## beta-InSe (P63/mmc), sheet, 1 layer
DFT (LDA) results
calculated E_g: 1.5 eV
experimental value: bulk InSe (P63/mmc): band gap = 1.34 eV (single crystal, 17 K, optical absorption edge)